Computed values

DFT (r2SCAN) run on Ga3B2Sb5 (R3m) finished: theoretical band gap = 0.00 eV
DFT (r2SCAN) run on TiCu2Zn (F-43m) (remark: without LO-TO splitting) finished: highest Γ-point phonon frequency = 282 cm⁻¹
DFT (PBEsol) run on Lu2HfO5 (Cmcm) finished: bulk elastic modulus = 159 GPa
PET-OMAD-S+D3(BJ) (machine-learned potential) run on Sn4HfS4Se6 (P3m1) finished: ΔEf = -0.65 eV per atom
optB88-vdW run on InAl2P2Sb (Imm2) finished: theoretical band gap = 0.55 eV
mBJ run on Ba2LuAgO4 (P4/mmm) finished: theoretical band gap = 2.63 eV
hybrid DFT (HSE06) run on Rb2LiRhF6 (Fm-3m) (remark: without LO-TO splitting) finished: highest Γ-point phonon frequency = 530 cm⁻¹
optB88-vdW run on TaAs2 (tantalum diarsenide) (P6422) finished: ΔEf = 0.01 eV per atom
DFT (r2SCAN) run on CaOF (C2/m) finished: lowest Γ-point phonon frequency excluding acoustic modes (imaginary reported as negative) = 146.8 cm⁻¹, average lattice thermal conductivity at 300 K = 10.56 W/mK, average κL at 300 K (isotopically pure) = 10.64 W/mK
DFT (PBEsol) run on α-calcium difluoride, applied [001]–[110] shear of +1.12% finished: lowest Γ-point phonon frequency excluding acoustic modes (imaginary reported as negative) = 243.6 cm⁻¹, average lattice thermal conductivity at 300 K = 8.602 W/mK, average κL at 300 K (isotopically pure) = 8.639 W/mK; vs measured: unstrained CaF2 (Fm-3m): thermal conductivity 9.2 W/(m K) (295 K)
MACE-MPA-0 (machine-learned potential) run on ordered Sn0.125Si0.875 (R3), (0001) plane strained biaxially by +1.5% finished: volume per atom = 20.4 Å^3/atom
PBEsol+DMFT run on La2Cr2O3Se2 (I4/mmm), cell parameters taken from La2Cr2O3S2 finished: maximum dynamically screened moment of a d shell in the paramagnetic state = 3.801 μB, maximum instantaneous local moment of a d shell = 3.878 μB
r2SCAN+rVV10 run on TlCoF6 (R-3) finished: volume per atom = 12.9 Å^3/atom
DFT (r2SCAN) run on BaO3 (Aea2), at 2.5 GPa finished: first-shell Ba bond distance (max.) = 2.891 Å, volumetric change = -4.413 %
hybrid DFT (HSE06) run on ordered GeS0.2Te0.8 (R3m) finished: mass density = 4.097 g cm⁻³, nearest-neighbor distance averaged over all atoms = 2.675 Å, lattice parameter a = 3.860 Å, average of the 4 shortest interatomic distances from the Ge site = 2.928 Å
DFT (r2SCAN) run on K5AuI3Br (Cm) finished: ΔEf = -1.55 eV per atom
r2SCAN+D3(BJ)-ATM+SOC run on TlCdRhI6 (P312) finished: ΔEf = -0.72 eV per atom
r2SCAN+D3(BJ)-ATM run on Li4AgCl5 (R-3m) finished: static relative permittivity = 11.8
r2SCAN+D3(BJ) run on ZrMoS4 (Pm) finished: volume per atom = 19.8 Å^3/atom
SCAN+rVV10 run on MnCo3Ga4 (P4/mmm) finished: net magnetic moment μ = 0.59 μB/atom
hybrid DFT (HSE06) run on In6GaPAs6 (R3m) (remark: doubtful: the gap is so narrow that the bands may be inverted) finished: harmonic mean of the directional hole effective masses = 0.071 m_0
HISS run on SrSiAs2 (I-42d) finished: electron effective mass = 0.37 m_0
DFT (r2SCAN) run on V8NiPd (Cmmm) (remark: doubtful: the cell and its end members may not have kept one structure) finished: E_mix (ref. V4Pd and V4Ni, both I4/mmm) = 15.83 meV/atom
hybrid DFT (HSE06) run on Rh2Cu3 (R-3m) finished: volume per atom = 12.7 Å^3/atom